tetragonal Rh2FeTa3 (P4/mmm), same cell size and shape as Hf3FeRh2 | PBEsol (remark: without LO-TO splitting) | ω_max(Γ) 183 cm^-1
InSb, -1.2% uniaxial deformation along [001] | PBEsol | strain energy per atom 0.461 meV/atom | uniaxial stress (+ tensile, − compressive) -0.390 GPa
TiZn3Ga3 (R-3m) | r2SCAN | volume per atom 16.5 Å^3/atom
CuSiSO2 (Pmc21) | rMS-RPBEl (remark: doubtful: the k-mesh, or the interpolation on it, may be too coarse) | net spin moment 0.08 Bohr magnetons per atom
tetragonal NbTaGe (I4mm) | rVV10 | DOS within ~0.2 eV of E_F 0.534 states/eV per atom | average band velocity magnitude at E_F 4.717 10⁵ m/s
Lu3ScB8 (P6/mmm), -1% biaxial strain in the (11-20) plane | HSE06 | theoretical electronic band gap 0.00 eV
HgZn3Se3Te (P3m1) | PET-OMat-S (machine-learned potential) | B_0 47 GPa
CsSbSe2 (R3m) | PET-OMat-S (machine-learned potential) | volume per atom 33.7 Å^3/atom [measured: CsSbSe2 (P21/c): volume 35.65 Å³/atom (diffraction)]
V2Nb3N5 (P-6m2) | PBEsol (remark: doubtful) | intrinsic resistivity at 300 K 30.9 μΩ·cm
tetragonal Co2LaGe2 (I4/mmm), same cell size and shape as LaAu2Ge2 | HISS | net spin moment 0.70 Bohr magnetons per atom
tetragonal ordered Ta0.5Nb0.5Ni (P4/mmm) | r2SCAN | DOS within ~0.2 eV of E_F 0.869 states/eV per atom | isotropically averaged Drude plasma energy 6.524 eV | bare in-plane plasma frequency ω_p,ab 6.569 eV | unscreened plasma frequency along c 6.431 eV | ρ_0λ averaged over transport directions 6.115 10⁻¹⁶ Ω m² | basal-plane ρλ 6.032 10⁻¹⁶ Ω m²
antiperovskite AlLa3N (Pm-3m) | LDA | DOS within ~0.4 eV of E_F 0.594 states/eV per atom
orthorhombic VNbO5 (Ama2) | r2SCAN | lattice parameter a 9.473 Å | cell length b 7.724 Å | unit cell dimension c 7.760 Å | density ρ 2.619 g cm⁻³ | ⟨d_NN⟩ 1.701 Å | shortest V–neighbor distance in the first coordination shell 1.698 Å
rhombohedral HfMnF6 (R-3) | r2SCAN+rVV10 (remark: doubtful: it relaxed to a cell whose proportions differ from the given one's by over 8%) | formation energy per atom -3.65 eV atom⁻¹
tetragonal TiGeO4 (P-421m) | BLYP | volume per atom 10.5 Å^3/atom
hexagonal LiO, +3% shear deformation between [0001] and [11-20] | PBE0 | theoretical minimum direct band gap 5.130 eV [measured: unstrained LiO (P63/mmc): optical gap 3.0 eV (powder, 295 K, UV/Vis diffuse reflectance)]
monoclinic ordered Cd0.5Hg0.5S (C2), +2.4% biaxial strain in (010), no Poisson relaxation | PET-MAD-S 1.6 (machine-learned potential) | strain energy per atom 7.236 meV/atom | average in-plane stress (tensile positive) 1.955 GPa
cubic CdAg3 (Pm-3m) | HSE06 (remark: doubtful: the k-mesh, or the interpolation on it, may be too coarse) | DOS within ~0.2 eV of E_F 0.279 states/eV per atom | average band velocity magnitude at E_F 12.60 10⁵ m/s
tetragonal ordered Cs0.5Rb0.5K2TeH (I4/mmm), -4.5% uniaxial deformation along [110] | r2SCAN+D3(BJ)-ATM | volume per atom 31.8 Å^3/atom
trigonal Ta2TiCN2 (P3m1) | r2SCAN | density ρ 11.60 g cm⁻³ | ⟨d_NN⟩ 2.196 Å | lattice parameter a 2.965 Å | unit cell dimension c 8.457 Å | mean Ta-site bond distance (CN = 6) 2.220 Å
monoclinic SnZrCa2N4 (P2/m), at p = 6 GPa | PBEsol | lowest optical phonon frequency at Γ (imaginary shown as negative) 110.3 cm^-1
rhombohedral OsRbF6 (R-3) | SevenNet-0 (machine-learned potential) (remark: without LO-TO splitting) | ω_max(Γ) 610 cm^-1
YScAg4 (C2/m) | r2SCAN | volume per atom 19.9 Å^3/atom
rhombohedral ScLaPS (R3m), same cell size and shape as LaYPS | PBEsol | basal-plane ρλ 18.16 10⁻¹⁶ Ω m² | bulk resistivity × MFP, c direction 16.61 10⁻¹⁶ Ω m²
delafossite AgAlO2 (R-3m) | SCAN+rVV10 | theoretical electronic band gap 1.84 eV [measured: optical gap 3.6 eV (powder, diffuse reflectance)]
orthorhombic TaInO4 (Pnc2) | DD-PBE0 | theoretical electronic band gap 5.50 eV
monoclinic ordered In0.2Al0.8As0.4Sb0.6 (Cm), -2% uniaxial deformation along [010] | PBEsol | theoretical minimum direct band gap 0.720 eV
Ti2S3 (C2/m) | PBEsol+DMFT | largest screened d-shell local moment in the paramagnetic phase 0.208 μ_B | largest instantaneous d-electron local moment 1.546 μ_B | mass enhancement factor 1.257
rhombohedral Lu2AsBi (R-3m), +2.4% (0001) biaxial strain | HSE06 | theoretical electronic band gap 0.00 eV
rhombohedral Ga5InSb6 (R3), -1% (0001) biaxial strain | PBEsol | lowest optical phonon frequency at Γ (imaginary shown as negative) 34.32 cm^-1
cubic Nb3HfCN3 (Pm-3m) | r2SCAN | formation energy per atom -1.27 eV atom⁻¹
cubic ordered Ba0.25Sr0.75O (Pm-3m), +2% (001) biaxial strain | SevenNet-0 (machine-learned potential) | strain energy per atom 6.416 meV/atom | average in-plane stress (tensile positive) 2.594 GPa